Computed values

| Crystal | Space group | System | Method | Result | experiment |
|---|---|---|---|---|---|
| K2O7Ti3 | P2_1/m | - | r2SCAN | shear elastic modulus 42 GPa; Young's modulus E 111 GPa | - |
| CaNSr | P3m1 | - | vdW-DF-cx | cell volume per atom 26 A^3/atom | - |
| CuFeS2 | P-4m2 | - | r2SCAN | cell volume per atom 18 A^3/atom | volume = 18.03 Å³/atom (diffraction) |
| Ga3Ni4Ti | R-3m | (0001) surface, slab: large | learned potential, on a structure that it relaxed and DFT didn't | H adsorption energy from a machine-learned potential (geometry optimized with that potential, not DFT) -0.16 eV; N adsorption energy from a machine-learned potential (geometry optimized with that potential, not DFT) 0.67 eV; E_ads(H) − E_ads(N) from an MLIP (MLIP-relaxed structure, no DFT relaxation) -0.83 eV | - |
| Pd5Hg | Cm | - | LDA | shear elastic modulus 50 GPa; Young's modulus E 139 GPa | - |
| LaRu2ZnP | P4/nmm | - | r2SCAN | net spin moment 0.0 μB/atom | - |
| Cr2NiO7 | Cmcm | (010) surface | HSE06, with the vacuum from r²SCAN+rVV10 | E_vac − E_CBM (HSE06, most stable face) 6.02 eV | - |
| Mg3HfSn4I18 | C2 | (201) surface | r2SCAN | surface energy γ 0.1 J m⁻² | - |
| Co3Ni2Pt | C2 | - | r2SCAN | mass density 11.71 g/cm³; ΔE vs. competing phases 44 meV atom⁻¹; density of states at the Fermi level 0.72 per eV per atom | - |
| LiNb6O12 | P1 | - | r2SCAN | mass density 5.83 g/cm³; ΔE vs. competing phases 66 meV atom⁻¹; atomisation energy per atom 6.60 eV atom⁻¹; density of states at the Fermi level 0.18 per eV per atom | - |
| B4CrRe | Pmma | - | r2SCAN | E_form -0.3 eV atom⁻¹ | - |
| ReSi4V | P6_422 | - | r2SCAN | calculated direct band gap 0.48 eV | - |
| Pb3Zr2TiO12 | P2/c | - | r²SCAN+rVV10 | compression modulus 138 GPa | - |
| As2CaPbZn | R-3m | - | rev-vdW-DF2 | mass density 6.18 g/cm³; ΔE vs. competing phases 1 meV atom⁻¹ | - |
| Nb5O24Sc6Ti | P-1 | - | r2SCAN | shear elastic modulus 67 GPa; Young's modulus E 179 GPa | - |
| Ir2OsPtRh2 | P4mm | - | r2SCAN | E_form 0.0 eV atom⁻¹ | - |
| AlCuLa2O6 | P2_1/c | - | r2SCAN | E_form -2.9 eV atom⁻¹ | - |
| F2H2HgO | P2_1 | - | r²SCAN+rVV10 | shear elastic modulus 9 GPa; Young's modulus E 26 GPa | - |
| CoMn3Ti2V2 | R-3m | (01-18) surface | r2SCAN | surface energy γ 2.1 J m⁻² | - |
| CsGaS3 | P2_1/c | - | HSE06 | calculated direct band gap 3.66 eV; calculated band gap including spin-orbit coupling 3.63 eV | band gap = 2.78 eV (powder, optical absorption edge), optical gap = 2.78 eV (at an unstated temperature, by diffuse reflectance spectroscopy, on a powder) |
| Hf5Ta2W2C9 | P-3m1 | - | r2SCAN | shear elastic modulus 216 GPa; Young's modulus E 523 GPa | - |
| alpha-MgO4S | - | - | r²SCAN0 | calculated direct band gap 9.34 eV; mass density 3.07 g/cm³; ΔE vs. competing phases -83 meV atom⁻¹ | density = 2.93 g/cm³ |
| As2BeSn | Pna2_1 | - | r2SCAN | cell volume per atom 22 A^3/atom | - |
| GdRbSe3Zn | Cmcm | - | r²SCAN+rVV10 | shear elastic modulus 16 GPa; Young's modulus E 41 GPa | - |